According to PBE+D3(BJ), HfS₆Sn₂ (C2/m, monoclinic) (remark: doubtful) has a CBM effective mass of 0.68 m0.
According to PET-OMat-S (machine-learned potential), the neutral point defect Va_S (site 3 of 6) in MoS₆TaW (Cm, monoclinic) (27-atom cell, from the pure elements) (remark: doubtful: it includes the strain energy of another functional's geometry) has a formation energy E_f of 3.05 eV.
According to DFT (r2SCAN), B₂CCeNi₂ (I4/mmm, tetragonal) has a near-Fermi-level density of states (DOS, window half-width ≈ 0.2 eV) of 0.900 states/eV per atom.
According to DFT (LDA), an isolated sheet of Ga₂In₂S₃Te (Cm, monoclinic) (1 layer) has an ionisation energy of 5.59 eV.
According to DFT (PBEsol), BCr (001) (Cmcm, orthorhombic) (11.6 Å film) has a surface energy γ of 4.33 J/m^2.
At the DFT (PBEsol) level, the point defect Bi_Mg in MgO (1 in 16) (remark: doubtful: the moment doesn't fit the electron count, so bands are partly filled on this k-mesh) shows a net spin magnetization integrated over the cell of 0.593 Bohr magnetons and a max. atomic spin moment ms of 0.130 Bohr magnetons.
At the DFT (PBE) level, CuPt-ordered GaAs₀.₅Sb₀.₅ (R3m, rhombohedral) shows a unit-cell edge length a of 4.235 Å and a unit-cell parameter c of 20.75 Å.
At the DFT (PBEsol) level, CrGeTe₂ (Pnnm, orthorhombic) shows a mean atomic volume of 24.2 Å^3/atom.
According to PET-OMat-S (machine-learned potential), Ga substituting for Pb in alpha-PbO (P4/nmm) (1 in 16) (remark: doubtful: it includes the strain energy of another functional's geometry) has a substitution energy E_sub of 0.35 eV.
According to rev-vdW-DF2, an isolated sheet of 1T-GeI₂ (1 layer) has a calculated band-gap energy of 2.11 eV. In experiments on bulk GeI2 (P-3m1), the band gap is 2.59 eV (optical measurement).
At the DFT (PBE) level, MgO₃Si (Pnma, orthorhombic) shows a calculated band-gap energy of 5.44 eV. Experiment gives MgO3Si (enstatite, Pbca) a band gap of 8.8 eV (300 K, normal-incidence specular reflectance).
According to PET-OMat-S (machine-learned potential), ordered Sc₀.₇₅In₀.₂₅N (R3̄m, rhombohedral) has a mean atomic volume of 11.9 Å^3/atom.
According to DFT (PBEsol), CdCrSe₂ (112̄0) (R3m, rhombohedral) (8.3 Å film) has a work function φ of 4.84 eV.
According to DFT (PBEsol), a sheet of AlGa5Se3S3 (remark: doubtful) has an ionisation energy of 5.57 eV.
According to DFT (LDA), the point defect Ga_Si in α-cristobalite O₂Si (P4₁2₁2, tetragonal) (1 in 8) (remark: doubtful: it includes the strain energy of another functional's geometry) has a substitution energy E_sub of 5.85 eV.
According to DFT (PBEsol), Ru2SnSeS2 (Pc) has a Voigt–Reuss–Hill shear modulus of 80.02 GPa, an E_Hill of 201.2 GPa, a Hill-averaged Poisson ratio of 0.257, a longitudinal wave speed cL in a polycrystal of 5.760 km s⁻¹, an aggregate shear-wave velocity VS of 3.294 km s⁻¹ and an elastic Debye temperature θD of 420.4 K.
According to DFT (LDA), Bi₂O₆Sr (112̄0) (P3̄1m, trigonal) (11.1 Å film) has an ionisation energy of 6.97 eV.
According to r2SCANh, beta-GaInO₃ (100) (19.1 Å film) has an electron affinity of 4.27 eV.
At the DFT (LDA) level, the neutral point defect Va_Si (next to 3 C and 1 Si) in CSi₄Sn (P3m1, trigonal) (under -1.6% of biaxial strain in the (0001) plane (on the ordered crystal's own axes), 24-atom cell) shows a near-Fermi-level density of states (DOS, window half-width ≈ 0.4 eV) of 0.256 states/eV per atom.
At the DFT (r2SCAN) level, a neutral P vacancy in Ga3P2As (I-4m2) (30-atom cell) shows a calculated widest band gap in the vicinity of the Fermi level of 0.561 eV and a calculated energy gap between occupied and unoccupied states of 0.000 eV.
According to HSE06@PBE, rutile O₂Sn (001) (P4₂/mnm, tetragonal) (6.4 Å film) has an ionisation energy of 8.35 eV. In experiments on O2Sn (P42/mnm), the ionisation energy is 8.6 eV.
At the DFT (PBE) level, FeSi-type RuSi (001) (21.3 Å film) shows a work function φ of 4.66 eV.
According to DFT (PBEsol), S substituting for Cl in LiCl (R-3m) (under +1% of biaxial strain in the (111) plane, 3.7% S) has a unit-cell edge length a of 3.614 Å, a unit-cell parameter c of 8.681 Å, an average distance from the impurity site to the 6 nearest atoms of 2.553 Å and a change in average atomic volume of -0.528 %.
According to DFT (r2SCAN), α-N₄Si₃ has a unit-cell edge length a of 7.751 Å and a unit-cell parameter c of 5.618 Å. Experimentally, it has a = 7.758, c = 5.623 Å (α, single crystal).